Computed values

We ran rigid-ion Morse (force field) on ordered Sr<sub>0.75</sub>Ca<sub>0.25</sub>O (P-43m) and found that its bulk modulus is 54 GPa.
We ran GGA-PBEsol on K<sub>2</sub>TiWN<sub>4</sub> (I-4) and found that its static dielectric constant κ is 16.
When V<sub>2</sub>Co<sub>3</sub> (I4/mmm) (pressurized to 16 GPa) is calculated with PBEsol+SOC, the theoretical E<sub>gap</sub> is 0.0 eV.
We ran HSEsol on α-PbO2-type GeO<sub>2</sub> (-1.5% isotropic strain within the (001) plane) and found that its theoretical E<sub>gap</sub> is 4.1 eV. Experiment gives unstrained GeO2 (rutile, P42/mnm) a band gap of 4.68 eV (10 K, optical absorption).
When Li<sub>2</sub>Ba<sub>2</sub>ZrSe<sub>4</sub>S (Cm) is calculated with r²SCAN, the cell volume per atom is 26 A^3/atom.
We ran r2SCAN+SOC on GaAl<sub>3</sub>AsSb<sub>3</sub> (R3m) (remark: doubtful: it includes the strain energy of another functional's geometry) and found that its ΔH<sub>f</sub> is -0.3 eV atom⁻¹.
We ran OFR2 on HfZr2N (C2) and found that its density of states N(E) averaged over approximately E<sub>F</sub> ± 0.4 eV is 0.634 states/eV per atom.
When AgPdH3 (P63/mmc) is calculated with MACE-MPA-0 (machine-learned potential), the cell volume per atom is 10 A^3/atom.
We ran r²SCAN on MgPb<sub>2</sub>SnTe<sub>4</sub> (C2/m) and found that its ΔH<sub>f</sub> is -0.6 eV atom⁻¹.
When rock-salt ScSe is calculated with HSE12s, the cell volume per atom is 20 A^3/atom. Experiment gives it a volume of 20.09 Å³/atom (diffraction).
When ordered Mg<sub>0.2</sub>Zn<sub>0.8</sub>Se (I-4m2) (-1.5% isotropic strain within the (001) plane) is calculated with r²SCAN, the lattice parameter a is 3.981 Å, the length of lattice vector c is 29.18 Å, the ρ is 4.889 g/cm³, the average nearest-neighbor distance is 2.459 Å, the shortest center-to-vertex distance in the Mg coordination polyhedron is 2.544 Å and the longest center-to-vertex distance in the Mg coordination polyhedron is 2.544 Å.
When BiSbSeTe<sub>2</sub> (P2/m) ([010] axis strained uniaxially by +0.75%) is calculated with r2SCAN+D3(BJ), the longest center-to-vertex distance in the Bi coordination polyhedron is 3.062 Å and the mean strain normal to the load axis is -0.239 %.